DFT results

| Formula | Space group | Case | Method | Remark | Result | expt. |
|---|---|---|---|---|---|---|
| Mn2Hg2SeTe3 | P3m1 | - | DFT-PBEsol | - | calculated E_g 0.00 eV | - |
| CHN₅O₃ | Cc, no. 9 | - | rVV10 | - | average volume per atom 10.9 A^3/atom | volume = 11.22 Å³/atom (173 K, diffraction) |
| NaAs₃O₄I₂ | Amm2, no. 38 | at 4 GPa | DFT-HSE06 | - | m_e* 0.33 m_e | - |
| scheelite-type ScVO4 | I41/a | +0.5% biaxial strain in the (001) plane | SevenNet-l3i5 (machine-learned potential) | - | strain energy 0.510 meV atom⁻¹; mean in-plane stress (negative in compression) 1.490 GPa | - |
| Li₂PdIn | F4̄3m, no. 216 | - | PET-OMat-S (machine-learned potential) | - | average volume per atom 16.4 A^3/atom | - |
| Cu₂BiScSe₄ | I4̄2m, no. 121 | - | PBE0 | - | absorption edge at α = 10 μm⁻¹ 2.515 eV; 589 nm reflectivity 29.01 %; index of refraction n for 589 nm light 3.334; k at 589 nm 0.000; index of refraction n for 193 nm light 2.130; k at 193 nm 2.044 | - |
| Ga₃In₂P₂Sb₃ | I4̄m2, no. 119 | - | DFT-r2SCAN | - | ρ 5.221 g cm⁻³; average nearest-neighbor distance 2.557 Å; lattice parameter along the a axis 4.263 Å; lattice parameter c 30.31 Å; average nearest-neighbor distance at the 4-coordinate In site 2.681 Å | - |
| Zr₂IrNi₃Si₄ | P4̄m2, no. 115 | biaxial ε_∥ = -0.5%, (001) plane | PET-OMat-S (machine-learned potential) | - | average volume per atom 14.1 A^3/atom | - |
| Ac₂CrAlO₆ | P4/mmm, no. 123 | - | r2SCAN+SOC | not the ground state | magnetization M 0.30 μB per atom | - |
| antifluorite Mg₂Si | - | uniaxial strain ∥ [111]: +2.4% | DFT-PBEsol | - | lowest optical phonon frequency at Γ (imaginary shown as negative) 251.9 1/cm | - |
| C₆H₈N₂O₂ | P2₁/c, no. 14 | - | HSE06+D3(BJ) | - | calculated E_g 3.12 eV | - |
| Sn4Zn2S3Se3 | C2/m | at 6 GPa | DFT-r2SCAN | - | lattice parameter along the a axis 20.49 Å; cell parameter along the b axis 3.897 Å; lattice parameter c 6.763 Å; ρ 6.116 g cm⁻³; average nearest-neighbor distance 2.704 Å; minimum distance from S to its nearest neighbors 2.513 Å | - |
| wolframite-type MgWO4 | P2/c | +1% biaxial strain in the (001) plane | DFT-HSE06 | - | longest W–neighbour distance in the first coordination sphere 2.136 Å; strain along the (001) plane normal -0.637 % | - |
| TiCo5Pt4 | P4/mmm | - | DFT-PBEsol | - | DOS near E_F (about ±0.2 eV) 1.519 states/eV per atom; DOS spin polarization near E_F -65.75 %; highest spin magnetic moment among all atomic sites 1.811 Bohr magnetons | - |
| Mn₃CoSn₄ | P4/mmm, no. 123 | - | MACE-MPA-0 (machine-learned potential) | doubtful: it relaxed to a cell whose proportions differ from the given one's by over 8% | c11 63.39 GPa; c12 43.59 GPa; c13 49.86 GPa; c33 87.83 GPa; c44 0.52 GPa | - |
| cubic CsPbBr₃ | - | uniaxial strain ∥ [110]: -0.5% | SCAN | - | m_e* 0.22 m_e | - |
| ordered Zr₀.₅Ti₀.₅S₂ | I4̄, no. 82 | - | DFT-PBEsol | - | lowest optical phonon frequency at Γ (imaginary shown as negative) 73.75 1/cm; average electronic part of the relative permittivity 6.702; long-wavelength index of refraction (isotropic average) 2.589 | - |
| LaBi₂ | Pnma, no. 62 | - | SG4 | - | DOS near E_F (about ±0.4 eV) 0.512 states/eV per atom | - |
| NaMg₂InSe₄ | Ama2, no. 40 | - | DFT-PBEsol | - | average volume per atom 28.1 A^3/atom | - |
| Sc2Fe2CoAl | C2/m | +1% biaxial strain in the (100) plane | PBEsol+DMFT | - | maximum dynamically screened moment of a d shell in the paramagnetic state 1.170 Bohr magnetons; largest instantaneous d-shell magnetic moment 2.047 Bohr magnetons; quasi-particle mass in units of the bare band mass 2.441 | - |
| Sr₃Al₂In₄ | C2/m, no. 12 | - | BEEF-vdW | doubtful: it includes the strain energy of another functional's geometry | heat of formation -0.31 eV/atom | - |
| Au₂ZnSiSe₂Te₂ | C2, no. 5 | - | rMGGAC | - | m_e* 0.41 m_e | - |
| Ag₄Ga₃ | I4mm, no. 107 | - | DFT-r2SCAN | - | average volume per atom 17.2 A^3/atom | - |
| Mg₄Sc₆HfZr | I4/mmm, no. 139 | biaxial ε_∥ = +1%, (001) plane | DFT-HSE06 | - | DOS near E_F (about ±0.4 eV) 0.724 states/eV per atom; strain energy 0.681 meV atom⁻¹; mean in-plane stress (negative in compression) 0.591 GPa | - |